formula  space group  case  theory  remark  theoretical bandgap energy [eV]  measured
PtAu3In2  C2/m  (100) surface, 19.0 Å film  OFR2  -  0.00  -
In2SnGeO7  Cm  -  DD-r2SCANH  -  4.50  -
HfNbN2  Pbcm  -  HSE06  -  0.00  -
MgHfSn2  R-3m  (10-10) surface, 8.6 Å film  HSE06  -  0.00  -
MnAlSi  #107  -  LDA  -  0.43  -
Nb2FePd  P4/mmm  -  HSE06  -  0.00  -
BiSbSe$_{4}$  #2  -  HSE06+D3  -  1.21  -
Y$_{2}$ScTi$_{3}$Pt$_{3}$  #38  -  HSE06  -  0.00  -
Sc$_{4}$AsS$_{3}$  #139  (100)-oriented surface, film 5.2 angstroms in thickness  HSE06  -  0.00  -
Pd$_{2}$Ni$_{2}$AgIn$_{5}$  #156  -  r2SCAN+rVV10  -  0.00  -
MnPt3Sb8  R-3  -  GAM  not the ground state  0.00  -
Cd$_{3}$Zn$_{2}$Se$_{3}$S$_{2}$  #8  -  HSE06  -  1.81  -
SrTlO$_{2}$Br  #11  -  HSE03  -  2.99  -
Ta$_{2}$WSn  #40  -  HSEsol  -  0.00  -
BaMgAg  #129  -  PBEsol  -  0.00  -
CaMg$_{2}$Cu$_{2}$  #139  (100)-oriented surface, film 6.2 angstroms in thickness  HSE06  -  0.00  -
W2Mo  I4/mmm  -  OFR2  -  0.00  -
ScTiSi  P4/nmm  (001) surface, 14.3 Å film  vdW-DF-cx  -  0.00  -
BiInS$_{3}$  #62  (001)-oriented surface, film 19.5 angstroms in thickness  HISS  -  2.74  BiInS3 (Pnma): band gap 1.3 eV (film, 500 nm, optical absorption)
Ge$_{5}$SeS$_{5}$  #1  -  r²SCAN  -  0.00  -
Hf$_{2}$NbTe$_{6}$  #12  -  r²SCAN  -  0.00  -
MgFeIr2  Fm-3m  (110) surface, 4.3 Å film  HSE06  -  0.00  -
Pd$_{3}$AuZn$_{4}$  #123  (110)-oriented surface, film 10.2 angstroms in thickness  HSE06  -  0.00  -
Ca$_{3}$RhSn$_{3}$  #12  (001)-oriented surface, film 14.2 angstroms in thickness  PBEsol  -  0.00  -